Calculated properties

Zr4CN in Cmmm, no. 65 by PET-OMAD-S (machine-learned potential) (remark: without LO-TO splitting) => highest-frequency Γ mode without LO–TO splitting 589 1/cm
SnNiRhHf in F-43m, no. 216 by HISS => average DOS within approximately ±0.2 eV of the Fermi level 0.449 states/eV per atom, mean magnitude of the group velocity on the Fermi surface 5.096 10⁵ m/s, polycrystalline shear modulus in the Voigt-Reuss-Hill approximation 43.08 GPa, polycrystalline Young's modulus (Hill) 120.2 GPa, C11 222.3 GPa, C12 175.1 GPa
Sn4Si3C in P3m1, no. 156 by DFT (r2SCAN) (remark: without LO-TO splitting) => highest-frequency Γ mode without LO–TO splitting 543 1/cm
PbSrO3 in C2/m, no. 12 by DSH => theoretical smallest direct gap 3.594 eV; vs expt.: PbSrO3 (Pnma): band gap 1.76 eV (optical)
V2ZrHf3N6 in P-6m2, no. 187 by DFT (r2SCAN) => formation enthalpy -1.51 eV atom⁻¹
Cu3Al2Ge in R-3m, no. 166 by DFT (PBEsol) => theoretical E_gap 0.00 eV
CaSrSeTe in R3m by PET-MAD-S 1.6 (machine-learned potential) => polycrystalline shear modulus in the Voigt-Reuss-Hill approximation 26.94 GPa, polycrystalline Young's modulus (Hill) 66.70 GPa, C11 75.65 GPa, C12 23.34 GPa, C13 28.22 GPa, C33 71.01 GPa
YAg5Ba2Se5S in Cm, no. 8 by DFT (PBEsol) => lowest optical-branch frequency at the BZ center (negative for an imaginary mode) 33.04 1/cm
HfSe3 in P21/m, no. 11, +1.5% [010] uniaxial strain by optB88-vdW => lowest optical-branch frequency at the BZ center (negative for an imaginary mode) 41.46 1/cm
Cs2KP in Fm-3m, no. 225 by DFT (r2SCAN) => lowest optical-branch frequency at the BZ center (negative for an imaginary mode) 52.75 1/cm
NbTiLu2Ge2 in P-4m2, no. 115 by PET-OMat-S (machine-learned potential) => polycrystalline shear modulus in the Voigt-Reuss-Hill approximation 49.03 GPa, polycrystalline Young's modulus (Hill) 125.4 GPa, C11 133.6 GPa, C12 91.59 GPa, C13 55.81 GPa, C33 178.7 GPa
Sn2GeSi in R3m by evGW0@r2SCAN => theoretical E_gap 0.63 eV